Simulation summary

Crystal	Space group	Case	Functional	Remark	Result	observed
cubic Mg₂Si	-	-	GGA-PBEsol	-	shear modulus (Hill average) 46.31 GPa; Young's modulus (Hill average) 109.2 GPa; elastic constant C11 119.2 GPa; elastic constant C12 25.28 GPa; elastic constant C44 45.88 GPa; Poisson's ratio (Hill average) 0.178	shear modulus = 47.6 GPa (Voigt average from measured stiffnesses), Young's modulus = 120 GPa (antifluorite), C11 = 121 GPa (300 K), C12 = 22 GPa (single crystal, 298 K, adiabatic), C44 = 46 GPa, Poisson's ratio = 0.18
hexagonal Co₇V	P-6m2	-	SevenNet-l3i5 (machine-learned potential)	-	bulk modulus 161 GPa	-
orthorhombic Hg₂LiTe₄Tl	Ama2	-	PET-OMAD-S (machine-learned potential)	-	bulk modulus 30 GPa	-
tetragonal Cd₂InNaSe₄	I-42m	-	HSE	-	volume 29.9 Å³ per atom	-
Cu7Cd	Fm-3m	-0.75% uniaxial strain along [001]	GGA-PBEsol	-	volume 12.4 Å³ per atom	-
tetragonal NiRh₂Ti₃	P4/mmm	-	GGA-PBEsol	-	density of states within about 0.2 eV of the Fermi level 1.268 states/eV per atom	-
IrAl3	P63/mmc	-	HSE	-	volume 15.2 Å³ per atom	-
C3H5N9	P-1	+1% biaxial strain in the (001) plane	rVV10	doubtful	hole mass (harmonic mean over directions) 5.451 m_e	-
rhombohedral Au₃Mg₄Pb	R-3m	-	mBEEF	-	volume 18.7 Å³ per atom	-
orthorhombic AlCu₂InSe₄	Aem2	-	r²SCAN	-	volume 23.1 Å³ per atom	-
tetragonal MoO₄Pb	I4₁/a	at 16 GPa	r²SCAN	-	hole mass (harmonic mean over directions) 0.961 m_e	-
tetragonal ordered CoAl₀.₇₅Ga₀.₂₅	P4/mmm	at 10 GPa	HSE	-	density of states within about 0.2 eV of the Fermi level 0.214 states/eV per atom	-
orthorhombic Ag₂Ba	Cmmm	-	r²SCAN	-	density of states within about 0.4 eV of the Fermi level 0.423 states/eV per atom	-
monoclinic Cl₂HgPb₂S₂	C2/m	+1% biaxial strain in the (001) plane	HSE	-	longest distance from Cl to its first shell of neighbours 3.789 Å; strain normal to the (001) plane 0.178 %	-
rhombohedral In₂Se₄Zn	R3m	-	r2SCAN+D3(BJ)	-	calculated smallest direct gap 0.332 eV	In2Se4Zn (phase not stated): smallest direct gap = 2.0 eV
monoclinic BiIn₄P₂Sb	Pm	Pm order with 83% unlike pairs	r²SCAN	-	density 5.710 g/cm³; mean distance to the nearest neighbour 2.671 Å; lattice constant a 7.715 Å; lattice constant b 8.871 Å; lattice constant c 10.86 Å; β of the conventional cell 90.57 °	-